Simulation summary

Mg3PdGa2Al3 [P-62m] by vdW-DF3-opt1 → cell volume per atom 17.6 Å3/atom
TiSe [P63/mmc, No. 194] by PBEsol → cell volume per atom 16.5 Å3/atom; vs experiment: volume 17.06 Å³/atom (diffraction)
VMo2N3 [R32, No. 155] by vdW-DF-cx (remark: doubtful: it includes the strain energy of another functional's geometry) → excess enthalpy over a mechanical mixture of P-6m2 MoN and P-6m2 VN -24.19 meV/atom
beta-V2O5 by r2SCAN+D3(BJ) → E_f -2.44 eV atom⁻¹; vs experiment: V2O5 (Pmmn): formation enthalpy -370.6 kcal/mol (298.15 K)
CuAlSnTe4 [I-4, No. 82] by MACE-MPA-0 (machine-learned potential) → Voigt–Reuss–Hill shear modulus 14.79 GPa, Young's modulus (Voigt–Reuss–Hill average) 37.76 GPa, c11 38.20 GPa, c12 21.22 GPa, c13 23.16 GPa, c33 43.21 GPa
Lu2CrO6 [I-42m], +4.5% shear strain between [110] and [001] by DSH → computed bandgap 4.82 eV
Co3PdC [Pm-3m, No. 221] by N12 (remark: without LO-TO splitting) → top zone-centre optical mode 597 cm⁻¹
Pt2SiGe2 [Cm, No. 8] by HSE06 → computed bandgap 0.00 eV
LiCuS [P63/mmc, No. 194] by HSE06 → cell volume per atom 14.8 Å3/atom
Ca2Ga3Al [Cm, No. 8] by r2SCAN → electron-phonon resistivity at 300 K 33.4 μΩ cm
GaAlBi2 [I-42d] by r2SCAN+D4 → cell volume per atom 31.8 Å3/atom
Pd3Zn [Pm-3m, No. 221], -1.5% biaxial strain in the (001) plane by HSE06 → min. optical phonon freq. at Γ (imag. as negative) 123.7 cm⁻¹